DFT results

RuTe2 (Pa-3); HSE; theoretical band gap 0.70 eV [measured: band gap = 0.39 eV (single crystal, optical absorption)]
Ga$_{4}$MgCaTe$_{8}$ (#81); HSE; theoretical band gap 2.31 eV
Cs2InGaF6 (Fm-3m); HSE; theoretical band gap 4.83 eV
CuSr$_{4}$Li$_{7}$Si$_{4}$O$_{16}$ (#81); HSE; theoretical band gap 4.26 eV
Bi$_{2}$NiPr (#129); r²SCAN (remark: 4f levels left out); theoretical band gap 0.00 eV
GaAlS3 (P31c); r2SCAN+rVV10; theoretical band gap 2.65 eV
Er2RhSi3 (Fmmm); r2SCAN+rVV10 (remark: 4f levels left out); theoretical band gap 0.00 eV
Cr$_{16}$AuBi$_{3}$Ag$_{3}$NaO$_{56}$ (#79); HSE; theoretical band gap 1.96 eV